RuRh₃ in #47 | PET-OMAD-S (machine-learned potential) | volume per atom 13.4 Å³/atom
BaPtIn3 in I4mm | SevenNet-l3i5 (machine-learned potential) | softest optical mode frequency at q = 0 (negative if unstable) 41.62 cm^-1
InMoO₄F in #12, +1.5% axial strain in the [001] direction | PET-OMat-S (machine-learned potential) | volume per atom 18.2 Å³/atom
TaNb4Mo in Cmmm, +1% uniaxial strain along [100] | HSE06 | volume per atom 17.5 Å³/atom
Au₂HgGeTe₄ in #121 | HSE06 | volume per atom 31.6 Å³/atom
tungstenite (tungsten disulphide) in #194 | HSE06+D3 | calculated Eg^dir 2.325 eV; vs experimental value: smallest direct gap 2.0 eV (300 K, A exciton transition energy, exciton binding not added)
CdZnSi₂As₄ in #82 | PBEsol | B0 71 GPa
InVSe₂ in #187, +1.5% shear, axes [0001] and [11̄00] | MACE-MPA-0 (machine-learned potential) (remark: without LO-TO splitting) | top zone-centre optical mode 284 cm^-1
CoIrAg in I4mm | TPSS | total magnetic moment per atom 0.73 Bohr magnetons per atom
RbLi₂H₃ in #139 | AFQMC | E_coh per atom 2.239 eV/atom
Ti4Nb3 in R-3m | HSE06 | ΔHf 0.11 eV/atom
PtRu₃ in #221 | HSE06 | density of states within about 0.2 eV of the Fermi energy 0.741 states/eV per atom | average Fermi velocity 7.538 10⁵ m/s
LaY₂NC₂ in #164, (0001)-plane biaxial strain: +2%, cell clamped out of plane | AM05 | density of states within about 0.2 eV of the Fermi energy 1.050 states/eV per atom | strain energy 11.27 meV atom⁻¹ | average in-plane normal stress (+ tensile, − compressive) 5.244 GPa
ZrNbCGa in P-3m1 | HSE06 | density of states within about 0.2 eV of the Fermi energy 0.231 states/eV per atom
Al₂ZnGeN₄ in #82 | HSE06 (remark: without LO-TO splitting) | top zone-centre optical mode 746 cm^-1
Zr₂N₂S in #164 | r2SCAN | calculated band gap 0.90 eV; vs experimental value: Zr2N2S (P63/mmc): optical gap 2.9 eV (film, nanostructure, 99 nm, ellipsometry)
Ta3Sn in Cmmm | LDA | volume per atom 17.8 Å³/atom; vs experimental value: Ta3Sn (Pm-3n): volume 18.36 Å³/atom (diffraction)
RbNbCl₆ in #148, pressure: 8 GPa | AM05 | ⟨ε∞⟩ 5.037 | orientationally averaged refractive index in the long-wavelength limit 2.244 | extraordinary minus ordinary refractive index -0.004
Al4N3P in Cm, +1.5% shear strain between [010] and [100] | DD-RSH-CAM | calculated band gap 1.49 eV
Ti₄Pt₄Ge₃Si in #38 | PBEsol | softest optical mode frequency at q = 0 (negative if unstable) 87.03 cm^-1
2H-vanadium(IV) sulfide in #194 | r2SCAN+D3(BJ) (remark: without LO-TO splitting) | top zone-centre optical mode 445 cm^-1; vs experimental value: VS2 (P-3m1): highest zone-centre phonon 390 cm⁻¹ (powder, 5 K, far-infrared absorption in a CsI pellet)
WMo3N4 in P-3m1 | MACE-MPA-0 (machine-learned potential) | elastic tensor component C44 202.8 GPa | Voigt-Reuss-Hill Poisson ratio ν_VRH 0.287 | polycrystalline longitudinal sound velocity 8.127 km/s | polycrystalline transverse sound velocity 4.440 km/s | Debye temperature from elastic constants 685.8 K
MgHg₄Se₂Te₃ in #160 | r2SCAN | ΔHf -0.37 eV/atom
hafnon (hafnium orthosilicate), (001)-plane biaxial strain: +3%, cell clamped out of plane | MACE-MPA-0+D3(BJ) (machine-learned potential) | strain energy 26.35 meV atom⁻¹ | average in-plane normal stress (+ tensile, − compressive) 11.56 GPa
La2Ag3AuSi4 in C222, at 3 GPa | PET-MAD-S 1.6 (machine-learned potential) (remark: without LO-TO splitting) | top zone-centre optical mode 428 cm^-1
Hg₂Zn₂SSe₃ in #160 | TASK | calculated Eg^dir 0.667 eV
BaAuAs in #187 | LDA | ΔHf -0.95 eV/atom
YZnAsO in #129 | PBEsol | softest optical mode frequency at q = 0 (negative if unstable) 58.48 cm^-1 | lattice thermal conductivity (κxx + κyy + κzz)/3 at room temperature 4.941 W m-1 K-1 | phonon thermal conductivity κph in the plane normal to c at room temperature 5.974 W m-1 K-1 | direction-averaged lattice contribution to the thermal conductivity at room temperature with every element isotopically pure 4.965 W m-1 K-1
In4GaN5 in I-4 | PBEsol | GH 60.17 GPa | VRH-averaged elastic modulus E 158.5 GPa | elastic tensor component C11 208.7 GPa | elastic tensor component C12 101.4 GPa | elastic tensor component C13 122.1 GPa | elastic tensor component C33 189.1 GPa
TaMo₆ in #166 | OFR2 | density of states within about 0.2 eV of the Fermi energy 0.499 states/eV per atom
CaNiZn4 in P-6m2 | HSE06 | calculated band gap 0.00 eV
Mn2CrSn in F-43m | PBEsol (remark: doubtful) | calculated band gap 0.00 eV